DFT results

[r²SCAN] Sc2Al2C3 (R-3m), NM calculation: volume per atom = 12.1 Å³ per atom
[r²SCAN] WGe (P213): volume per atom = 15.3 Å³ per atom
[r²SCAN] NaLiCuP (Pmn21): volume per atom = 19.4 Å³ per atom
[r²SCAN] Rb2TeO4 (rubidium tellurate) (C2/m): volume per atom = 20.9 Å³ per atom
[r²SCAN] MnCo10Ga9 (I4/m): volume per atom = 11.7 Å³ per atom
[r²SCAN] Gd2MgThO6 (Cmc21): volume per atom = 14.3 Å³ per atom
[r²SCAN] AgHg2AuSiSeS4 (P21): volume per atom = 24.2 Å³ per atom
[r²SCAN] Pt2Ge (I4/mmm): volume per atom = 16.6 Å³ per atom
[r²SCAN] V3Tc2 (I4/mmm): volume per atom = 13.5 Å³ per atom
[r²SCAN] Ni20Sn3B6 (Fm-3m): volume per atom = 10.2 Å³ per atom; vs experimental value: volume = 10.26 Å³/atom (diffraction)
[r²SCAN+rVV10] ZnGaS2Cl (P-3m1): volume per atom = 22.2 Å³ per atom
[r²SCAN] CsNb5W4Si18N36 (Amm2): volume per atom = 13.6 Å³ per atom
[r²SCAN+rVV10] Cd14GeSe16 (Cm): volume per atom = 28.1 Å³ per atom
[r²SCAN] ordered Hg0.6Zn0.4BeTe2 (I-4): volume per atom = 27.1 Å³ per atom
[r²SCAN] BaSi6ON8 (Imm2): volume per atom = 11.9 Å³ per atom
[r²SCAN+rVV10] Ba3TaAs3Se (R3m): volume per atom = 31.9 Å³ per atom